DFT results

With r²SCAN, we obtain for Ag2GeMgO4 (space group Pc) an E_form of -1.49 eV per atom.
Calculations on O3Sn2Sr (space group Pcca) with r²SCAN yield a mass per unit volume of 4.36 g/cm^3, an energy above the lowest-energy combination of other phases of 99 meV atom⁻¹ and an E_coh per atom of 4.78 eV per atom.
Calculations on Ca2Rh3Zn (space group R-3m) with r²SCAN yield a magnetic moment per atom of 0.00 μ_B/atom.
As measured, GeMgO3 (Pbca) has an optical gap of 5.68 eV (polycrystal, 295 K, diffuse reflectance). With G0W0 with the Bethe-Salpeter equation (from r2SCAN), we obtain for post-perovskite GeMgO3 (space group Cmcm) a calculated G0W0+BSE optical gap of 5.24 eV, a lowest G₀W₀-BSE excitation energy at Q = 0 of 5.27 eV and a calculated exciton binding energy Eb accounted for in the optical band gap of 0.33 eV.
With r²SCAN, we obtain for CaLaMnNbO6 (space group Pc) a bulk modulus B0 of 150 GPa.
With r2SCAN+U, we obtain for GaO4V (space group Cmcm) a magnetic moment per atom of 0.00 μ_B/atom.
Calculations on the CdGeRb (10-1) surface (space group P21/c) with r²SCAN yield a work function Φ of 2.56 eV.
Measurements on CsCd4As3 (P4/mmm) find a volume of 27.29 Å³/atom (200 K, diffraction). Calculations on CsCd4As3 (space group P4/mmm) with r2SCAN+rVV10 yield a mean atomic volume of 27.3 Å^3/atom.
With r²SCAN, we obtain for CLa4O10Sc4 (space group C2/m) a calculated minimum direct band gap of 0.66 eV.
With HSEsol, we obtain for AgP8S32Sn8Tl7 (space group P1) an E_form of -0.42 eV per atom.
With r²SCAN, we obtain for CoZr3 (space group Cmcm) a bulk modulus B0 of 99 GPa.
With r²SCAN, we obtain for the O32Te7WZn8 (11-1) surface (space group C2) a surface energy γ of 0.93 J/m².
With BEEF-vdW against the same mixture relaxed again, we obtain for NiPd2Te2 (space group Ibam) (compare: mixture) a reaction energy for formation from competing phases with the BEEF-vdW functional of 1 meV atom⁻¹.
Calculations on Ba3O9TiWZn (space group P3m1) with HSE06 yield a calculated energy gap of 4.39 eV.
With r²SCAN, we obtain for Nb3S4 (space group P63/m) a bulk modulus B0 of 94 GPa.
Calculations on Ag7Sn (space group P-6m2) with r2SCAN+rVV10 yield a Wulff-averaged surface energy of 1.097 J/m², a fractional area of the dominant set of symmetry-equivalent faces on the Wulff polyhedron of 35 %, a flatness of the crystal's equilibrium form of 1, an equilibrium crystal shape (ECS) elongation of 1.05, a degree of sphericity of the equilibrium crystal habit of 0.95 and an energy of formation for a particle 5 nanometres in size of 0.153 eV per atom.
Calculations on Mo2O36PoSc18 (space group P-3) with r2SCANh yield a calculated Eg (with SOC) of 3.40 eV, a mass per unit volume of 4.58 g/cm^3 and an energy above the lowest-energy combination of other phases of 13 meV atom⁻¹.
With r2SCAN+rVV10, we obtain for AsKMg (space group P4/nmm) a hydrogenic donor binding energy of 25.6 meV, an effective donor Bohr radius aD of 27.5 Å and a total (electronic + ionic) dielectric constant ε0 for screening of a point charge of 10.2.
Calculations on Bi8In3MoNb4O28 (space group P1) with r²SCAN (remark: the magnetic order is undecided) yield a magnetic moment per atom of 0.07 μ_B/atom.
Calculations on Na2O2Zn (space group P21/c) with HSE06 yield a calculated minimum direct band gap of 3.09 eV, a mass per unit volume of 3.63 g/cm^3 and an energy above the lowest-energy combination of other phases of -3 meV atom⁻¹.
Calculations on As2Cd (space group P43212) with the study of doping limits (r2SCAN, against HSE06's band edges) yield a depth of the n-type pinning level below the bottom of the conduction band of -0.11 eV and a p-type Fermi-level pinning energy above the valence-band maximum of -0.19 eV.
With RPBE, we obtain for the Pd3Se4 (111) surface (space group Fd-3m) an E_ads(H) from RPBE of 0.35 eV, a DFT-RPBE OH adsorption energy of 0.87 eV and a H adsorption energy minus OH adsorption energy (RPBE) of -0.52 eV.
Calculations on the Sb3Zr5 (10-12) surface (space group P63/mcm) with r2SCAN+rVV10 yield a work function Φ of 3.92 eV.
Calculations on Ag4Ir3NiO32S8 (space group P-1) with r2SCANh yield a calculated energy gap of 0.40 eV.